ordered ZrGa1.5Al1.5 (I-4m2, tetragonal), biaxially strained by -0.8% in the (001) plane; DFT (PBEsol); cell length a: 3.937 Å; lattice parameter c: 17.15 Å; density ρ: 5.904 g cm⁻³; mean nearest-neighbor separation: 2.787 Å; minimum first-shell distance around Al: 2.784 Å; distance from Al to its farthest first-shell neighbor: 3.005 Å
HfO2, two-dimensional crystal, isotropic in-plane strain of -1.2%; HSEsol; theoretical min. direct gap: 6.707 eV
WC-type NbN (P-6m2); MACE-MPA-0 (machine-learned potential); G_Hill: 177.5 GPa; Hill-averaged Young's modulus: 465.0 GPa; total energy with respect to the I41md structure: -95.50 meV atom⁻¹; Poisson's ratio (Hill): 0.310; polycrystalline P-wave velocity: 8.904 km s⁻¹; isotropic aggregate VS: 4.671 km s⁻¹ [measured: NbN (hexagonal epsilon-NbN, P63/mmc): shear modulus 200.5 GPa (ceramic, 300 K, ultrasonic interferometry), Poisson's ratio 0.272 (ceramic, 300 K, ultrasonic interferometry), longitudinal speed of sound 8.77 km/s (ceramic, 300 K, ultrasonic interferometry), transverse speed of sound 4.91 km/s (ceramic, 300 K, ultrasonic interferometry); NbN (ε, hexagonal, P63/mmc): Young's modulus 480 GPa]
RuNiGe2 (Pmc21, orthorhombic), biaxially strained by -1.2% in the (001) plane; r2SCAN meta-GGA; volume per atom: 13.8 Å3/atom
CaTiO3 (R3m, rhombohedral); DFT (PBEsol); volume per atom: 11.5 Å3/atom [measured: CaTiO3 (Pnma): volume 11.18 Å³/atom (diffraction)]
ordered K0.5Li0.5Te (P63/mmc, hexagonal), under 1.5 GPa pressure; DFT (PBEsol); volumetric strain: -6.978 %
CsTiCl3 (P63/mmc, hexagonal); vdW-DF-cx; density of states within about 0.2 eV of the Fermi energy: 0.530 states/eV per atom; spin polarization near EF: 87.76 %
SrSc2ZrO6 (R32); WC (remark: doubtful: it includes the strain energy of another functional's geometry); enthalpy of formation: -3.51 eV per atom
NiRu (R-3m, rhombohedral), biaxially strained by +2.4% in the (0001) plane; DFT (PBE); volume per atom: 13.0 Å3/atom
Ni2PF (P3m1, trigonal); DFT (PBEsol); enthalpy of formation: -0.59 eV per atom
ordered GaP0.5As0.25Sb0.25 (R3m, rhombohedral); DFT (PBE); volume per atom: 23.8 Å3/atom
C (Fd-3m, cubic), ε_biax = -1.5% in the (001) plane, all other strains zero; DFT (PBE); wavenumber of the lowest-lying optical phonon at the Brillouin zone centre (negative if imaginary): 1324 1/cm; average high-frequency dielectric constant: 5.813; n∞ (orientational average): 2.411 [measured: unstrained C (Fd-3m): electronic permittivity 5.7; unstrained C (diamond, Fd-3m): refractive index 2.4173 (at 589 nm, 298 K)]
ordered Zn2Sn0.5Si0.5O4 (F-43m, cubic); SevenNet-l3i5 (machine-learned potential); bulk modulus B: 154 GPa
Ag3PS4 (Pmn21, orthorhombic), biaxially strained by +3.6% in the (001) plane; DFT (PBEsol); average electron effective mass: 0.22 mₑ
Li2TiF6 (P42/mnm, tetragonal), constrained to the Li2MnF6 lattice; DFT (PBE); mean nearest-neighbor separation: 1.913 Å; average distance from the Ti site to its 6 nearest neighbors: 1.885 Å
Nb6CoZn6 (R-3m); DFT (PBE); volume per atom: 15.6 Å3/atom
Mg3Cu5O8 (Pm, monoclinic); DFT (PBEsol); volume per atom: 11.6 Å3/atom
Li2Sr2Mg2O5 (P-3m1, trigonal); DFT (PBE); density ρ: 3.979 g cm⁻³; mean nearest-neighbor separation: 2.227 Å; cell length a: 3.343 Å; lattice parameter c: 13.70 Å; average distance from the Sr site to its 6 nearest neighbors: 2.499 Å
Sc2Ti2O7 (Fd-3m, cubic); DFT (PBEsol); volume per atom: 10.6 Å3/atom
Mn2SSe (R-3m), +1.5% biaxial strain in the (0001) plane; DFT (PBEsol); maximum spin magnetic moment on a single atom: 3.935 μ_B; elastic strain energy: 2.653 meV atom⁻¹; direction-averaged in-plane stress σip (positive for tension): 1.916 GPa
Ag2PdSnO4 (I-4m2, tetragonal); SevenNet-l3i5 (machine-learned potential); enthalpy of formation: -0.50 eV per atom
C15 SrPd2; RPBE; volume per atom: 21.5 Å3/atom [measured: volume 19.77 Å³/atom (diffraction)]
YPtSb (F-43m), -2% biaxial strain in the (001) plane; HSE06 hybrid DFT; theoretical bandgap: 0.85 eV [measured: unstrained YPtSb (F-43m): band gap 0.16 eV (high-temperature resistivity)]
CrFeRh4Ge2 (R-3m, rhombohedral); PW91; density of states within about 0.2 eV of the Fermi energy: 0.900 states/eV per atom; spin polarization near EF: -15.68 %; maximum spin magnetic moment on a single atom: 2.967 μ_B
Mg2Si (Fm-3m); r2SCAN meta-GGA; G_Hill: 51.08 GPa; Hill-averaged Young's modulus: 118.9 GPa; elastic stiffness coefficient c11: 128.8 GPa; elastic stiffness coefficient c12: 24.18 GPa; elastic stiffness coefficient c44: 50.26 GPa [measured: shear modulus 47.6 GPa (Voigt average from measured stiffnesses), Young's modulus 120 GPa (antifluorite), C11 121 GPa, C12 22 GPa, C44 46 GPa]
SnSiO4 (Pmn21); vdW-DF-C09; average electron effective mass: 0.28 mₑ
NaCrMoS4 (P2/m, monoclinic); PET-OMat-S (machine-learned potential); enthalpy of formation: -0.73 eV per atom
trigonal Te, uniaxial strain ε = +2.4% along [0001]; HSEsol; theoretical min. direct gap: 0.393 eV [measured: unstrained Te (P3221): band gap 0.33 eV]
B2 CsBr; PET-OMat-S+D3(BJ) (machine-learned potential); volume per atom: 40.0 Å3/atom
LiCoSnO4 (Imma, orthorhombic); PBE+U; volume per atom: 11.0 Å3/atom
MgZn2O3 (Cm, monoclinic), Cm ordering, 39% unlike pairs; MACE-MPA-0+D3(BJ) (machine-learned potential); enthalpy of formation: -2.00 eV per atom
W2MoGe3Si3 (I4mm, tetragonal); WC; density of states within about 0.2 eV of the Fermi energy: 0.170 states/eV per atom